Formula	Symmetry	System	expt.	Method	Work function [eV]
cubic AlFeIr2	Fm-3m	(110) surface	-	DFT-r2SCAN	5.0
hexagonal Co2Rh	P63/mmc	(10-12) surface	-	DFT-r2SCAN	4.4
hexagonal Co3W	P-6m2	(11-22) surface	-	DFT-r2SCAN	4.1
trigonal OZr3	P-31m	(0001) surface	-	DFT-r2SCAN	3.7
Zr2Ir3Pt3	Pmmm	(112) surface	-	DFT-r2SCAN	5.0
hexagonal GaN2Sc2V	P63/mmc	(10-12) surface	-	DFT-r2SCAN	3.4
Cu4FeS4	I-42m	(001) surface	-	DFT-r2SCAN	5.8
tetragonal Fe10Ga4SiV5	I4/m	(112) surface	-	DFT-r2SCAN	4.3
CrRu3O8	Cmmm	(100) surface	-	DFT-r2SCAN	5.9
Co7Ge3	C2/m	(001) surface	-	DFT-r2SCAN	4.7
tetragonal CoInPdSc	P4/nmm	(112) surface	-	r2SCAN+rVV10	4.2
tetragonal GaGe2Ru3	P4/mmm	(103) surface	-	DFT-r2SCAN	4.8
MnP-type iridium monosilicide	-	(010) surface	IrSi (Pnma): work function 5.08 eV (photoemission in UHV)	DFT-r2SCAN	4.9
trigonal molybdenum hemicarbide	P-31m	(0001) surface	Mo2C (phase not stated): work function 4.74 eV	DFT-r2SCAN	5.1
monoclinic Co5Mo6Si7	C2/m	(010) surface, treated as non-magnetic	-	DFT-r2SCAN	4.7
tetragonal Al6Fe3MoSi2	P4/nmm	(001) surface	-	DFT-r2SCAN	3.5
orthorhombic CoGe3Pd5	Amm2	(010) surface	-	DFT-r2SCAN	4.7
orthorhombic MnN3Th2	Immm	(013) surface	-	DFT-PBEsol	3.4
orthorhombic CoMn3	Cmcm	(131) surface	-	DFT-r2SCAN	3.8
tetragonal AuDyPt	I4mm	(110) surface	-	DFT-r2SCAN	3.7
cubic InNiPd2	Fm-3m	(331) surface, treated as non-magnetic	-	DFT-PBEsol	4.6
cubic CuNb6Ni	Pm-3	(111) surface	-	DFT-r2SCAN	3.8
MgAu	I41/amd	(112) surface	-	DFT-r2SCAN	4.2
rhombohedral Mn7Nb4Zr2	R-3m	(0001) surface	-	DFT-r2SCAN	3.2
tetragonal Co4Ni	I4/m	(312) surface	-	DFT-r2SCAN	4.4
orthorhombic Co4MnPbY12	Immm	(100) surface	-	DFT-r2SCAN	3.0
TaNiB	Pnma	(001) surface, no spin	-	DFT-r2SCAN	4.5
Heusler GeMnRh2	Fm-3m	(221) surface	-	DFT-r2SCAN	4.2
orthorhombic CoMn3Sc2	Cmcm	(110) surface	-	DFT-r2SCAN	3.4
hexagonal Mn6PbSn	P-6m2	(11-20) surface	-	DFT-r2SCAN	4.0
triclinic Ni2Pd13	P-1	(031) surface	-	DFT-r2SCAN	5.1
tetragonal CrIn2Ti5	I4/mcm	(100) surface	-	DFT-r2SCAN	4.0